First-principles data

PH2F3 (Cmcm, orthorhombic)
functional: HSE06+BSE
binding energy of the lowest direct exciton: 3.319 eV
energy of the lowest bright exciton: 5.232 eV
refractive index at 589 nm with excitons: 1.485

delafossite silver aluminate (R-3m, rhombohedral)
functional: SG4
lowest optical phonon at the zone centre (negative if imaginary): 96.12 cm⁻¹
mean electronic relative permittivity: 5.993
long-wavelength refractive index (mean over directions): 2.448
birefringence (extraordinary less ordinary index): -0.170

V-Ni-Pd compound V2Ni3Pd (Pmm2, orthorhombic)
functional: r²SCAN+rVV10
remark: doubtful: it includes the strain energy of another functional's geometry
formation energy: -0.21 eV/atom

beryllium zinc sulfide (BeZn3S4) (I-42m, tetragonal)
functional: SG4
remark: without LO-TO splitting
highest zone-center phonon frequency: 538 cm-1

cerium zirconium palladium antimonide (CeZrPd2Sb2) (C2/m, monoclinic)
functional: DFT-HSE06
net magnetic moment: 0.01 μB/atom

titanium germanide (Ti2Ge) (I4/mmm, tetragonal)
functional: DFT-r2SCAN
resistivity times mean free path, ρλ (in the basal plane): 31.05 10⁻¹⁶ Ω m²
resistivity times mean free path, ρλ (along c): 15.63 10⁻¹⁶ Ω m²

In2Al5As4Bi3 (R3m, rhombohedral), at the lattice parameters of In2Al5As4Sb3
functional: PET-MAD-S 1.6 (machine-learned potential)
remark: without LO-TO splitting
highest zone-center phonon frequency: 377 cm-1

calcium cadmium fluoride (Ca3CdF8) (Pm-3m, cubic)
functional: DFT-PBEsol
volume: 13.3 Å³/atom

gold copper fluoride (AuCuF6) (R-3, rhombohedral)
functional: DFT-r2SCAN
remark: doubtful
lattice constant a: 5.324 Å

rhombohedral lanthanum aluminate, uniaxial strain ∥ [0001]: +0.8%
functional: DFT-r2SCAN
volume: 11.0 Å³/atom
experimental value: unstrained LaAlO3 (R-3c): volume 10.85 Å³/atom (diffraction)

Ba2CaSe3 (P-3m1)
functional: N12
remark: without LO-TO splitting
highest zone-center phonon frequency: 208 cm-1

Tl2SeI4 (I4/mmm, tetragonal)
functional: DFT-r2SCAN
lattice constant a: 8.123 Å
lattice constant c: 8.997 Å
density: 5.569 g/cm³
mean distance to the nearest neighbour: 3.057 Å

MgZnO2 (P-6m2), +1.6% uniaxial strain along [1-100]
functional: DFT-r2SCAN
mean lattice thermal conductivity at 300 K: 26.62 W/(m K)
lattice thermal conductivity across the c axis at 300 K: 23.33 W/(m K)
lattice thermal conductivity along the c axis at 300 K: 33.20 W/(m K)
mean lattice thermal conductivity at 300 K with a single isotope of each element: 27.63 W/(m K)

Hf2N2O (I4/mmm, tetragonal)
functional: MS2
calculated smallest direct gap: 2.426 eV

In5Ga2P5As2 (R3m, rhombohedral), -0.75% (0001) biaxial strain
functional: DFT-r2SCAN
energy relative to the unstrained cell: 1.290 meV/atom
mean in-plane stress, positive in tension: -1.120 GPa

Au-Ag-Cu compound Au3AgCu2 (P4/mmm, tetragonal)
functional: EAM (force field)
remark: without LO-TO splitting
highest zone-center phonon frequency: 193 cm-1

Ag2CuSbS4 (I-42m, tetragonal)
functional: r²SCAN+SOC
formation energy: -0.22 eV/atom

Ga3SbN3As (P3m1)
functional: MACE-MPA-0 (machine-learned potential)
formation energy: -0.23 eV/atom

ordered In0.4Al0.6N (R3m, rhombohedral), -1% (0001) biaxial strain
functional: DFT-r2SCAN
static dielectric constant: 9.6

TaRhNi4 (F-43m), +1.5% biaxial strain in the (001) plane
functional: r²SCAN+rVV10
volume: 12.0 Å³/atom

hafnium scandium indium nitride (Hf6ScInN2) (Amm2, orthorhombic)
functional: PET-OMAD-S (machine-learned potential)
bulk modulus: 120 GPa

CsAuF6 (R-3m), -1% biaxial strain in the (0001) plane
functional: r²SCAN+SOC
energy relative to the unstrained cell: 0.517 meV/atom
mean in-plane stress, positive in tension: -0.460 GPa

Ba2N2H (C2/c, monoclinic), +1% (001) biaxial strain
functional: DFT-r2SCAN
longest distance from N to its first shell of neighbours: 1.280 Å
strain normal to the (001) plane: -0.802 %

TiTa2W (P4/mmm)
functional: DFT-PBEsol
remark: without LO-TO splitting
highest zone-center phonon frequency: 241 cm-1